r²SCAN gives a (001) slab of Rh2Si (space group #62) a surface energy of 2.25 J/m².

HSE predicts that monoclinic HfO2 has a computed least direct gap of 5.77 eV and a computed band gap with spin-orbit coupling of 5.69 eV. In the lab, it shows a smallest direct gap of 5.61 eV (monoclinic, powder, 300 K, diffuse reflectance) and a band gap of 5.8 eV (monoclinic).

r²SCAN gives Pm15AsSe8O48 (space group #1) an energy of formation of -2.39 eV per atom.

HSE gives K3Au3Sb2 (space group #166) a computed band gap of 1.40 eV.

r²SCAN predicts that a (10-10) slab of Zr3SnN2 (space group #194) has a surface energy of 1.51 J/m².

r2SCAN+rVV10 gives NaCN2H (space group #57) a shear modulus of 18 GPa and a Young's modulus of 46 GPa.

r²SCAN predicts that a (100) slab of VW4Mo4 (space group #69) has a work function of 4.67 eV.

r²SCAN gives Ta4AlC2 (space group #63) a volume of 13.8 Å³ per atom.